When LaAgMo₂O₈ (I-4, tetragonal) (external pressure of 10 GPa) is calculated with DFT (r2SCAN), the calculated Eg^dir is 2.466 eV. We ran hybrid DFT (HSE06) on Ca₂SbI (R-3m, rhombohedral) and found that its calculated Eg^dir is 2.190 eV and its hole effective mass mh* harmonically averaged over directions is 0.488 m_0. We ran hybrid DFT (HSE06) on BeZn₃Te₄ (P-4m2, tetragonal) ((100) biaxial strain, ε = +1.2%) and found that its calculated Eg^dir is 2.461 eV. We ran rev-vdW-DF2 on AlSe (C2/m, monoclinic) and found that its calculated Eg^dir is 2.146 eV. When MgHgS₂ (R3m, rhombohedral) (external pressure of 2 GPa) is calculated with hybrid DFT (HSE06), the calculated Eg^dir is 1.732 eV. We ran DFT (PBEsol) on BaMg₂S₃ (Immm, orthorhombic) and found that its calculated Eg^dir is 2.138 eV. When SbTaO₄ (Cmc2₁, orthorhombic) is calculated with DFT (LDA), the calculated Eg^dir is 2.822 eV. In experiments on SbTaO4 (Pna21), the band gap is 3.7 eV (powder, diffuse reflectance). When CdZn₃SSe₃ (Cm, monoclinic) is calculated with GLLB-SC, the calculated Eg^dir is 2.046 eV. We ran rev-vdW-DF2 on RbMgCuSe2 (P2/c) (on the lattice of KMgCuSe2) and found that its calculated Eg^dir is 2.300 eV. We ran hybrid DFT (HSE06) on Sn₃MgSe₂Te₂ (R3m, rhombohedral) (in the Pb₃MgSe₂Te₂ lattice) and found that its calculated Eg^dir is 0.452 eV. When ZrTiSnS6 (P3m1) (+2% uniaxial strain along [11-20], other dimensions held) is calculated with HSE06+D3(BJ), the calculated Eg^dir is 1.120 eV, the strain energy is 3.798 meV/atom and the uniaxial normal stress (compression negative) is 2.904 GPa. When Tl₂Ga₂S₃Te (P3m1, trigonal) (external pressure of 2 GPa) is calculated with evGW0@r²SCAN, the calculated Eg^dir is 0.707 eV. We ran DFT (LDA) on Ag₂AuTlTiSe₄ (P-42m, tetragonal) and found that its calculated Eg^dir is 1.383 eV. When TiNH (F-43m) is calculated with TM, the calculated Eg^dir is 0.676 eV. When InAl₃As₄ (Amm2, orthorhombic) is calculated with DFT (LDA), the calculated Eg^dir is 1.147 eV. We ran hybrid DFT (HSE06) on CsSnTlCl₆ (P312, trigonal) and found that its calculated Eg^dir is 2.473 eV. We ran hybrid DFT (HSE06) on Zn4Se3Te (Cm) and found that its calculated Eg^dir is 1.925 eV. When CNH₆F (R3m, rhombohedral) is calculated with DD-PBE0, the calculated Eg^dir is 11.80 eV. We ran mBEEF on MgTe (R3m) (-1% biaxial strain in the (0001) plane) and found that its calculated Eg^dir is 3.450 eV. In experiments on unstrained MgTe (F-43m), the band gap is 3.6 eV. We ran WC on GeSi₅N₈ (F-43m, cubic) (external pressure of 4 GPa) and found that its calculated Eg^dir is 3.552 eV. We ran mTASK on T-YNbO₄ (+0.75% [001] uniaxial strain) and found that its calculated Eg^dir is 5.325 eV. When unstrained YNbO4 (C2/c) is measured, the optical gap is 4.3 eV (luminescence excitation spectrum). When 3R-CuAlO₂ ((10-10) biaxial strain, ε = +1.5%) is calculated with DFT (PBEsol), the calculated Eg^dir is 2.470 eV. When Ba₃TiS₄O (R3m, rhombohedral) is calculated with hybrid DFT (HSE06), the calculated Eg^dir is 3.227 eV. When PbCl₄ (I-42m, tetragonal) (external pressure of 4.5 GPa) is calculated with r²SCAN+D3(BJ), the calculated Eg^dir is 1.503 eV.